Computed values

PBEsol predicts that AgC2N3 (Pnma) (+2% biaxial strain in the (001) plane) (remark: without LO-TO splitting) has a top zone-centre optical mode of 2335 cm^-1.
r2SCAN+SOC predicts that ZrTiNbAu (P4mm) has a calculated band gap E_g of 0.00 eV.
WC gives PbLaAuSeTe2 (Cmcm, orthorhombic) (remark: doubtful: it includes the strain energy of another functional's geometry) a formation energy per atom of -0.82 eV atom⁻¹.
TASK gives tetragonal zircon BiVO4 (I41/amd) a calculated E_g^dir of 3.265 eV.
PBEsol predicts that In7P2As3Sb2 (R3m, rhombohedral) (remark: without LO-TO splitting) has a top zone-centre optical mode of 303 cm^-1.
r2SCAN+D3(BJ) predicts that Sr4Te2BrCl3 (Cm, monoclinic) (remark: doubtful) has an electron effective mass m* of 0.52 m₀.
HSE06 predicts that WRuPtNi (I-4m2) has a density of states N(E) averaged over approximately E_F ± 0.2 eV of 0.491 states/eV per atom and an average band velocity magnitude at E_F of 4.913 10⁵ m/s.
MS1 gives VPd3 (Pm-3m, cubic) a magnetic moment per atom of 0.34 Bohr magnetons per atom.
PBEsol gives Hf2MoSiC4 (P3m1, trigonal) (+2.25% uniaxial strain along [1-100]) a density of states N(E) averaged over approximately E_F ± 0.2 eV of 0.286 states/eV per atom and a longitudinal stress in uniaxial tension (+) or compression (−) of 4.219 GPa.
rVV10 gives hexagonal Sb2Te (P-3m1) (+1.6% uniaxial strain along [1-100]) a lowest optical phonon frequency at Γ (imaginary shown as negative) of 25.45 cm^-1.
In experiments on BP (F-43m), the smallest direct gap is 4.25 eV (film, photo- and electroreflectance). HSE06 gives zincblende boron phosphide (F-43m, cubic) (-3.6% biaxial strain in the (111) plane) a calculated E_g^dir of 3.698 eV.
DD-RSH-CAM gives KCuCl2 (I-42d) (+1.5% biaxial strain in the (001) plane) a calculated band gap E_g of 5.23 eV.
r2SCAN+rVV10 predicts that CoPdNi4 (Cmmm, orthorhombic) (+2.25% biaxial strain in the (001) plane) has a density of states N(E) averaged over approximately E_F ± 0.2 eV of 1.053 states/eV per atom, a spin polarization near E_F of -71.12 % and a largest local spin magnetic moment μ_spin of 2.125 Bohr magnetons.
SevenNet-0 (machine-learned potential) gives RbKNa2SeS (Imm2, orthorhombic) a formation energy per atom of -1.09 eV atom⁻¹.
optB88-vdW predicts that Mg2LaInSi (I4mm) has a formation energy per atom of -0.40 eV atom⁻¹.
PBEsol gives SrAl2C2 (P-3m1, trigonal) (+2.4% biaxial strain in the (0001) plane) a V/N of 14.5 A^3/atom.